How well do first-principles methods describe SrMn3(PO4)3 (Imma)?

Volume: expt.: 12.40 Å³/atom (296 K, diffraction) | calculated: r²SCAN+U 12.51 Å³/atom